Calculated properties

| compound | space group | case | functional | remark | result | measured |
|---|---|---|---|---|---|---|
| GaLa2O6Ti | P4/mmm | under 5 GPa | DFT-PBE | - | total density of states (TDOS) at E_F 0.318 states/eV per atom; largest local magnetic moment (spin contribution) 0.487 μB | - |
| Li2TaNbO6 | R-3 | - | PW91 | doubtful: it includes the strain energy of another functional's geometry | E_f -2.68 eV atom⁻¹ | - |
| yttrium nickel borocarbide | I4/mmm | ε_[001] = -2%, uniaxial | MACE-MPA-0 (machine-learned potential) | - | elastic strain energy 2.859 meV per atom; σ (uniaxial, tension positive) -4.199 GPa | - |
| Pb2ZrSnO6 | Pmm2 | - | mBJ | - | calculated direct gap E_g,dir 3.466 eV | - |
| Ge4STeSe2 | Pm | -1.5% biaxial strain in the (001) plane | PBE0@PBE | - | calculated direct gap E_g,dir 1.788 eV | - |
| 4H-silicon carbide | - | -2.4% isotropic strain within the (0001) plane | GW (G0W0 from PBE) | - | calculated band-gap energy 2.87 eV | unstrained SiC (4H polytype, P63mc): band gap = 3.26 eV |
| CrLiS2 | C2/m | ε_[001] = +1%, uniaxial | DFT (r2SCAN) | - | magnetic moment per atom 0.00 μ_B/atom | - |
| CuInSTe | I212121 | - | rev-vdW-DF2 | - | calculated band-gap energy 0.00 eV | - |
| STeZn2 | R3m | - | DFT-PBE | - | calculated band-gap energy 0.32 eV | ZnS0.5Te0.5 (alloy): band gap = 2.36 eV |
| PZT 50/50 | Pmm2 | - | MACE-MPA-0+D3(BJ) (machine-learned potential) | without LO-TO splitting | highest Γ-point phonon frequency 702 1/cm | - |
| Fe2NiSi | F-43m | - | revPBE | doubtful: it includes the strain energy of another functional's geometry | E_f -0.26 eV atom⁻¹ | - |
| PSbSr3 | Pmm2 | - | DFT-PBEsol | doubtful: the gap is so narrow that the bands may be inverted | hole effective mass (harmonic mean over directions) 0.456 m_e | - |